When MnCu2 (#62) is calculated with SevenNet-0 (machine-learned potential) (remark: doubtful: it relaxed to a cell whose proportions differ from the given one's by over 8%), the atomic volume is 12.7 A^3/atom.
When TaCl2Br2 (#8) (under 3 GPa) is calculated with vdW-DF2, the atomic volume is 25.8 A^3/atom.
We ran GGA-PBE on ordered Cd0.25Zn0.75S (#156) (-0.75% isotropic strain within the (10-10) plane) and found that its atomic volume is 21.4 A^3/atom.
When AgCuIn (P3m1) is calculated with GGA-PBEsol, the atomic volume is 16.5 A^3/atom.
We ran GGA-PBEsol on Ta3VO10 (#6) (-1.5% isotropic strain within the (001) plane) and found that its atomic volume is 13.1 A^3/atom.
When Ga3N2P (#44) is calculated with LDA, the atomic volume is 13.5 A^3/atom.
We ran r²SCAN on LiPtCd2 (Fm-3m) and found that its atomic volume is 17.2 A^3/atom.
When Cs2FBr (#166) is calculated with GGA-PBE, the atomic volume is 38.1 A^3/atom.
We ran rigid-ion Morse (force field) on ordered Sn0.25Si0.75O2 (#5) (-1% isotropic strain within the (001) plane) and found that its atomic volume is 14.5 A^3/atom.
When Sr2AuN (Cmcm) is calculated with LDA, the atomic volume is 21.9 A^3/atom. When Sr2AuN (Cmcm) is measured, the volume is 23.61 Å³/atom (diffraction).
When GeSc2SeTe3 (Imm2) (-1.5% biaxial strain in the (100) plane) is calculated with GGA-PBEsol, the atomic volume is 26.1 A^3/atom.
We ran Stillinger-Weber (force field) on Zn4Te2SSe (Amm2) (at 6 GPa) and found that its atomic volume is 23.4 A^3/atom.